{"compound": "WRh₃", "space_group": "P6₃/mmc", "method": "DFT (PBEsol)", "mean density of states in a window of roughly ±0.4 eV centred on EF [states/eV per atom]": 0.695}
{"compound": "Sr2CaAu3Si6", "space_group": "C2/m", "method": "r2SCAN meta-GGA", "mean density of states in a window of roughly ±0.4 eV centred on EF [states/eV per atom]": 0.238}
{"compound": "ordered Hf₀.₅Ti₀.₅B₂", "space_group": "P6/mmm", "system": "superlattice period 1 + 1", "method": "DFT (PBEsol)", "remark": "doubtful: the average over energy may be far from the value at the Fermi level itself, and can even change the other way", "mean density of states in a window of roughly ±0.4 eV centred on EF [states/eV per atom]": 0.124}
{"compound": "HfZrTiTe₅S", "space_group": "P1", "method": "r2SCAN+rVV10", "mean density of states in a window of roughly ±0.4 eV centred on EF [states/eV per atom]": 0.344}
{"compound": "CoSi₂", "space_group": "I4/mcm", "method": "WC", "mean density of states in a window of roughly ±0.4 eV centred on EF [states/eV per atom]": 0.359}
{"compound": "Ta₅W₃N₈", "space_group": "C2/m", "method": "HSE06 hybrid DFT", "mean density of states in a window of roughly ±0.4 eV centred on EF [states/eV per atom]": 0.306, "G_VRH [GPa]": 182.3, "Hill-averaged Young's modulus [GPa]": 472.3, "largest normal-mode wavenumber at the simulation cell's Brillouin-zone center [cm^-1]": 629.4, "ΔH_mix relative to WN (P63mc) and TaN (P63mc) [meV atom⁻¹]": -9.342, "νH": 0.295}
{"compound": "Ga₇AsSb₆", "space_group": "R3m", "method": "MS1", "mean density of states in a window of roughly ±0.4 eV centred on EF [states/eV per atom]": 0.046}
{"compound": "PtMgIn", "space_group": "F4̄3m", "method": "r2SCAN+SOC", "mean density of states in a window of roughly ±0.4 eV centred on EF [states/eV per atom]": 0.420}
{"compound": "Au₃AgZn₂", "space_group": "P4/mmm", "method": "HISS", "mean density of states in a window of roughly ±0.4 eV centred on EF [states/eV per atom]": 0.210}
{"compound": "A15 Mo₃Sn", "space_group": "Pm3̄n", "method": "r2SCAN meta-GGA", "mean density of states in a window of roughly ±0.4 eV centred on EF [states/eV per atom]": 0.550, "G_VRH [GPa]": 111.5, "Hill-averaged Young's modulus [GPa]": 288.0, "second-order elastic constant C11 [GPa]": 421.6, "second-order elastic constant C12 [GPa]": 135.2, "second-order elastic constant C44 [GPa]": 94.22}
{"compound": "Fe₂Al", "space_group": "P3̄m1", "method": "LAK", "mean density of states in a window of roughly ±0.4 eV centred on EF [states/eV per atom]": 0.350, "spin polarization ratio near the Fermi energy [%]": -10.42, "largest single-site spin moment (m_max) [μB]": 2.639}
{"compound": "V3Cr4W5", "space_group": "Imm2", "method": "HSE06 hybrid DFT", "mean density of states in a window of roughly ±0.4 eV centred on EF [states/eV per atom]": 0.438, "ΔH_mix relative to VW₃ (Fm3̄m) and VCr₃ (Fm3̄m) [meV atom⁻¹]": 46.29}
{"compound": "1T-VSe₂", "method": "DFT-LDA", "mean density of states in a window of roughly ±0.4 eV centred on EF [states/eV per atom]": 0.744, "spin polarization ratio near the Fermi energy [%]": 5.97, "largest single-site spin moment (m_max) [μB]": 0.410}
{"compound": "SrCu₃O₄", "space_group": "P4/mmm", "method": "optB88-vdW+U", "mean density of states in a window of roughly ±0.4 eV centred on EF [states/eV per atom]": 0.251, "spin polarization ratio near the Fermi energy [%]": 16.73, "largest single-site spin moment (m_max) [μB]": 0.580}
{"compound": "θ-MnN", "space_group": "I4/mmm", "system": "uniaxial [110] strain of +1.5%", "experiment": "unstrained MnN (theta-MnN, tetragonally distorted NaCl type, I4/mmm): ordered moment 3.3 μB (for Mn, 300 K, neutron powder diffraction)", "method": "EV93", "mean density of states in a window of roughly ±0.4 eV centred on EF [states/eV per atom]": 0.357, "largest single-site spin moment (m_max) [μB]": 3.389}
{"compound": "Zr₆ScGa₂C₃", "space_group": "C2/m", "method": "DFT-LDA", "mean density of states in a window of roughly ±0.4 eV centred on EF [states/eV per atom]": 0.813}